Simulation summary

At the r²SCAN level, a neutral oxygen vacancy defect (VO) (site 3 of 4) in ScInSi2O7 (space group C2, #5) (simulation box of 33 atoms) shows a calculated largest energy gap near the Fermi level of 3.652 eV and a calculated energy of the lowest unoccupied state relative to the highest occupied state of 3.652 eV.
According to WC, Ga2PAs (space group R3m) has a calculated largest energy gap near the Fermi level of 0.832 eV and a calculated energy of the lowest unoccupied state relative to the highest occupied state of 0.832 eV. Measurements on Ga2PAs (alloy, F-43m) find a band gap of 2.0 eV (300 K).
According to PBEsol, M'-yttrium tantalate (space group P2/c, #13) has a calculated largest energy gap near the Fermi level of 3.970 eV and a calculated energy of the lowest unoccupied state relative to the highest occupied state of 3.970 eV. As measured, it has an optical gap of 5.1 eV (at an unstated temperature, from absorption and luminescence, on a powder).
At the HSE06@PBE level, β-silicon nitride shows a calculated largest energy gap near the Fermi level of 5.785 eV and a calculated energy of the lowest unoccupied state relative to the highest occupied state of 5.785 eV. Experimentally, Si3N4 (amorphous) has a band gap of 5.0 eV (stoichiometric).
At the PBE0 level, a neutral Se vacancy in WSe2 (space group P63/mmc) (under -4.5% of biaxial strain in the (0001) plane, 24-atom cell) shows a calculated largest energy gap near the Fermi level of 1.755 eV and a calculated energy of the lowest unoccupied state relative to the highest occupied state of 1.755 eV. Experimentally, undoped WSe2 (2H, P63/mmc) has a band gap of 1.2 eV (bulk, indirect).
According to PBEsol, a neutral O vacancy (3-fold site) in Hf2ZrSnO8 (space group Fmm2) (24-atom cell) (remark: doubtful: a label or description may not fit the structure that was computed) has a calculated largest energy gap near the Fermi level of 2.599 eV and a calculated energy of the lowest unoccupied state relative to the highest occupied state of 2.599 eV.
At the revPBE+D3(BJ) level, an aluminum-on-zinc substitution (AlZn) in MgZnSn2O6 (space group R3, #146) (1 out of 4) shows a calculated largest energy gap near the Fermi level of 1.851 eV and a calculated energy of the lowest unoccupied state relative to the highest occupied state of 0.000 eV.
According to HSE06@PBE, a neutral O vacancy (3-fold site) in Hf3SnO8 (space group P-43m) (24-atom cell) has a calculated largest energy gap near the Fermi level of 3.358 eV and a calculated energy of the lowest unoccupied state relative to the highest occupied state of 3.358 eV.
According to HSEsol, Al3InPAs3 (space group Amm2) has a calculated largest energy gap near the Fermi level of 1.966 eV and a calculated energy of the lowest unoccupied state relative to the highest occupied state of 1.966 eV.
According to r²SCAN, alpha-LiH2N (space group I-4, #82) has a calculated largest energy gap near the Fermi level of 3.947 eV and a calculated energy of the lowest unoccupied state relative to the highest occupied state of 3.947 eV.
According to MS2, a phosphorus-on-silicon substitution (PSi) (next to 1 Ge and 3 Si) in ordered Ge0.25Si0.75 (space group P3m1, #156) (1 out of 27) has a calculated largest energy gap near the Fermi level of 0.683 eV and a calculated energy of the lowest unoccupied state relative to the highest occupied state of 0.000 eV.
According to LDA, GaAlB2N4 (space group P3m1, #156) has a calculated largest energy gap near the Fermi level of 3.541 eV and a calculated energy of the lowest unoccupied state relative to the highest occupied state of 3.541 eV.
At the HSE06 level, TiSiC2 (space group P3m1) shows a calculated largest energy gap near the Fermi level of 1.808 eV and a calculated energy of the lowest unoccupied state relative to the highest occupied state of 1.808 eV.
According to PBE+D3(BJ), In2GaAl3N6 (space group P3m1, #156) has a calculated largest energy gap near the Fermi level of 0.971 eV and a calculated energy of the lowest unoccupied state relative to the highest occupied state of 0.971 eV.
According to HSE06@PBE, a neutral arsenic antisite on the phosphorus site (AsP) in ordered GaAs0.75P0.25 (space group P-43m, #215) (simulation box of 32 atoms) has a calculated largest energy gap near the Fermi level of 1.191 eV and a calculated energy of the lowest unoccupied state relative to the highest occupied state of 1.191 eV. Measurements on GaAs0.75P0.25 (alloy, F-43m) find a band gap of 1.72 eV (film, photoluminescence).
At the HSE06 level, ordered Ga0.25Al0.75N (space group P3m1, #156) shows a calculated largest energy gap near the Fermi level of 4.972 eV and a calculated energy of the lowest unoccupied state relative to the highest occupied state of 4.972 eV. In experiments on Ga0.25Al0.75N (alloy, wurtzite, P63mc), the band gap is 5.25 eV (film, 300 K, deep-UV photoluminescence).
According to PBEsol, PbSi2N4 (space group I-42d, #122) (remark: doubtful) has a calculated largest energy gap near the Fermi level of 0.819 eV.
According to PBE, an indium-on-germanium substitution (InGe) in antifluorite magnesium germanide (1 out of 16) (remark: doubtful: the cell isn't fully relaxed) has a calculated largest energy gap near the Fermi level of 0.271 eV and a calculated energy of the lowest unoccupied state relative to the highest occupied state of 0.000 eV. In experiments on undoped Mg2Ge (Fm-3m), the band gap is 0.57 eV (0 K, indirect).
According to HSE03, a lead-on-indium substitution (PbIn) (site 1 of 2) in InGa2N3 (space group P3m1, #156) (1 out of 6) has a calculated largest energy gap near the Fermi level of 0.923 eV and a calculated energy of the lowest unoccupied state relative to the highest occupied state of 0.000 eV.
At the PBE level, La substituting for Y (site 2 of 3) in Y3ScO6 (space group R3) (1 in 9) shows a calculated largest energy gap near the Fermi level of 4.398 eV and a calculated energy of the lowest unoccupied state relative to the highest occupied state of 4.398 eV.
At the WC level, a neutral Mg vacancy (site 1 of 2) in Mg4GeSiO8 (space group P3m1) (28-atom cell) shows a calculated largest energy gap near the Fermi level of 3.521 eV and a calculated energy of the lowest unoccupied state relative to the highest occupied state of 0.000 eV.
At the PBE+D4 level, a neutral O vacancy (site 1 of 6) in In2GaAlO6 (space group Cm) (30-atom cell) shows a calculated largest energy gap near the Fermi level of 1.718 eV and a calculated energy of the lowest unoccupied state relative to the highest occupied state of 1.718 eV.
According to PBE, a neutral H interstitial in spinel MgGa2O4 (space group Fd-3m) (28-atom cell) has a calculated largest energy gap near the Fermi level of 3.483 eV and a calculated energy of the lowest unoccupied state relative to the highest occupied state of 0.000 eV.
At the HSE06@PBE level, a neutral tellurium antisite on the selenium site (TeSe) in Zn3SSeTe (space group P3m1, #156) (simulation box of 24 atoms) shows a calculated largest energy gap near the Fermi level of 1.368 eV and a calculated energy of the lowest unoccupied state relative to the highest occupied state of 1.368 eV.